Computed values

formula & symmetry & functional & remark & formation energy from the elements [eV per atom] & measured \\
\hline
monoclinic ordered AlP$_{0.75}$As$_{0.25}$ & Pm, monoclinic & DFT (PBEsol) & - & -0.5 & - \\
ReVS2Se2 & P-6m2 & PBE+D3(BJ) & - & -0.5 & - \\
orthorhombic Pt$_{10}$Zn$_3$Sn$_3$ & Amm2, orthorhombic & rev-vdW-DF2 & doubtful: it includes the strain energy of another functional's geometry & -0.3 & - \\
hexagonal LaZn$_5$ & P6/mmm, hexagonal & DFT (PBEsol) & - & -0.3 & formation enthalpy -0.325 eV per atom (give or take 0.039, at 298 K, by solution calorimetry in tin) \\